DFT results

trigonal Te (space group P3121) / PBE+D3(BJ) / incompressibility: 36 GPa [expt.: bulk modulus = 23.02 GPa (hexagonal)]
BaMnAs (space group P212121) / DFT (PBE) / maximum site-projected spin moment: 3.520 μB
10H-SiC (space group P3m1), +3.6% strain along [1-100], no Poisson relaxation / DFT (PBE) / hole effective mass (harmonic mean over directions): 0.663 m0 / total energy per atom referenced to zero strain: 19.48 meV/atom / tension-positive uniaxial stress: 16.17 GPa [expt.: unstrained SiC (α, hexagonal, P63mc): hole mass = 1 m_e]
Pb3Zn2S4Se (space group R3m) / MACE-MPA-0 (machine-learned potential) / Voigt–Reuss–Hill shear modulus: 18.35 GPa / Hill Young's modulus E_H: 48.03 GPa / Poisson's ratio ν_H in the Hill approximation: 0.308 / longitudinal wave velocity of the polycrystalline aggregate: 3.282 km/s / speed of sound (shear waves, polycrystal): 1.728 km/s / Debye temperature from elastic constants: 194.3 K
KAsGeO (space group R3m) / DFT (r2SCAN) / electron effective mass m*: 0.42 m0
FeGe2 (space group Fmmm), biaxially strained by +2% in the (110) plane / DFT (PBEsol) / total energy per atom referenced to zero strain: 10.43 meV/atom / average in-plane normal stress (+ tensile, − compressive): 5.885 GPa
wurtzite GaN (space group P63mc), +1.6% biaxial strain in the (11-20) plane / DFT (PBEsol) / relative change in the (11-20) interplanar spacing: -0.943 %
ordered Sn0.3125Ge0.4375Si0.25 (space group P3m1), +1.5% shear, axes [1-100] and [11-20] / WC / calculated band gap: 0.0 eV
ScI3 (space group P-31m) / hybrid DFT (HSE06) / calculated band gap: 2.9 eV
Mn3FePd3Ni (space group Imm2), -3% [100] uniaxial strain / DFT (PBEsol) (remark: not the ground state) / V/N: 13 Å^3/atom
CsPbCl2Br perovskite (space group P4/mmm), -1% [100] uniaxial strain / revPBE / calculated band gap: 1.7 eV [expt.: unstrained CsPbCl2Br (alloy, Pnma): band gap = 2.88 eV]
Al3P2As (space group Imm2) / PBE+D3(BJ) / hole effective mass (harmonic mean over directions): 0.360 m0
CsCl-type ZnTi / DFT (PBEsol) / density: 6.302 g/cm^3 / mean nearest-neighbour distance: 2.686 Å / lattice parameter a: 3.102 Å / average Ti-site bond length (8 nearest neighbors): 2.686 Å [expt.: a = 3.146 Å (B2 (CsCl type))]
Ti4V3N7 (space group C2/m), +2% uniaxial strain along [100] / GFN1-xTB (tight binding) / V/N: 8 Å^3/atom
Cu2GaAlO4 (space group P-3m1) / WC / electron effective mass m*: 0.52 m0
HfVSe4, ultrathin sheet, -1% uniaxial strain along the shortest lattice vector / PET-OMat-S (machine-learned potential) / total energy per atom referenced to zero strain: 0.666 meV/atom / 2D uniaxial stress σ (positive in tension): -0.571 N/m